We ran PBEsol on a neutral vacancy on the Te sublattice (next to 3 Ca and 3 Mn) in trigonal CaMn₂Te₃ [P-3m1] (24-atom host supercell, chemical potentials taken from the elemental phases) (remark: not the ground state) and found that its formation energy is 2.87 eV.

We ran WC on the (111) facet of silver (11.7 Å thick film) (remark: doubtful: it includes the strain energy of another functional's geometry) and found that its surface energy is 0.96 J/m². Experimentally, Ag (Fm-3m) has a mean surface energy of 1.14 J/m² (crystal-vapor).

When hexagonal MoVS₂Te₂ [P-6m2] is calculated with LDA, the density of states within about 0.4 eV of the Fermi level is 0.489 states/eV per atom, the spin polarisation near the Fermi level is -16.77 % and the largest spin moment on one atom is 0.745 μB.

When a freestanding sheet of CdI2-type iron(II) iodide (1 ML) is calculated with LDA (remark: not the ground state; doubtful: it includes the strain energy of another functional's geometry), the formation energy is -0.34 eV per atom.

When a sheet of B4N3P [R-3m] (3 layers) is calculated with r2SCAN+D3(BJ) (remark: doubtful), the ionization potential is 5.95 eV.

When a Sn substitutional on Ga in tetragonal GaNO₄ [I-4] (substitution level 1/4) is calculated with PBEsol, the net spin moment of the cell is 0.999 μB and the largest spin moment on one atom is 0.299 μB.

We ran PBE on a neutral vacancy on the Si sublattice (site 3 of 3) in trigonal ordered Ge₀.₆₂₅Si₀.₃₇₅ [P3m1] (32-atom supercell) and found that its mean outward shift of the defect site's first shell of neighbours is -0.112 Å and its largest shift of a host atom is 0.315 Å.

When orthorhombic Hf₂As₂BrI [Pmm2] is calculated with PBE+D3(BJ), the density of states within about 0.2 eV of the Fermi level is 0.096 states/eV per atom.

We ran PBEsol on YInSc2AlGaN6 [C2] (remark: doubtful: it includes the strain energy of another functional's geometry) and found that its energy of mixing from YInSc2Al2N6 and YInSc2Ga2N6 in the C2 structure is -2.074 meV/atom.

We ran r2SCAN on the (11-20) facet of L11 PtPd (9.8 Å thick film) and found that its density of states within about 0.2 eV of the Fermi level is 1.821 states/eV per atom.

When tetragonal WGeSi [I4mm] is calculated with LDA (remark: doubtful: it includes the strain energy of another functional's geometry), the formation energy is -0.20 eV per atom.

We ran PBEsol on the (10-10) facet of L11 NiCu (4.3 Å thick film) and found that its surface energy is 2.35 J/m².

We ran rev-vdW-DF2 on a freestanding sheet of monoclinic ordered Hf₀.₇₅Zr₀.₂₅Se₂ [C2/m] (2-layer stack) and found that its cleavage energy is 0.34 J/m².

We ran r2SCAN+rVV10 on rhombohedral gallium(II) sulfide [R-3m] and found that its calculated smallest direct gap is 2.061 eV. When GaS (3-layer polytype, R-3m) is measured, the band gap is 2.55 eV (film, room-temperature photoluminescence).

We ran PBEsol on tetragonal W₄Mo₃ [I4/mmm] and found that its lowest optical phonon at the zone centre (negative if imaginary) is 83.31 cm⁻¹.

We ran PBE+D3(BJ) on a Pb substitutional on Sb (site 2 of 4) in triclinic ordered Sb₂S₂.₅Se₀.₅ [P1] (substitution level 1/12) and found that its lattice constant a is 3.899 Å, its lattice constant b is 6.801 Å, its lattice constant c is 9.344 Å, its mean distance from the doped site to its 6 nearest neighbours is 2.928 Å and its change in volume per atom is 0.037 %.

We ran PBEsol on the (110) facet of half-Heusler ScPdSb (8.9 Å thick film) and found that its surface energy is 1.39 J/m².

When N substituting for O in antifluorite K2O [Fm-3m] (1 in 8) is calculated with PBE0 (remark: doubtful), the calculated widest gap near the Fermi level is 2.384 eV.

When the (010) facet of orthorhombic VW₃ [Cmmm] (11.1 Å thick film) is calculated with r2SCAN+SOC (remark: doubtful: it includes the strain energy of another functional's geometry), the surface energy is 3.44 J/m².

We ran WC on the (110) surface of CoCuAl [I4mm] (4.0 Å film) and found that its density of states within about 0.2 eV of the Fermi level is 0.935 states/eV per atom, its spin polarisation near the Fermi level is -47.29 % and its largest spin moment on one atom is 1.159 μB.

We ran PBEsol+D3(BJ) on the (11-20) facet of trigonal ordered ZnS₀.₅Se₀.₅ [P3m1] (5.9 Å thick film) and found that its electron affinity is 3.71 eV.

When orthorhombic Fe₂CoAu [Pmmm] is calculated with EAM (force field) (remark: doubtful: it relaxed to a cell whose proportions differ from the given one's by over 8%; without LO-TO splitting), the highest zone-center phonon frequency is 244 cm⁻¹.

We ran PBE on trigonal GaAlNP [P3m1] and found that its lattice constant a is 3.493 Å and its lattice constant c is 5.848 Å.

We ran r2SCAN+rVV10 on tetragonal PbCd₂Sn₂S₅ [I4/mmm] and found that its density of states within about 0.4 eV of the Fermi level is 0.049 states/eV per atom.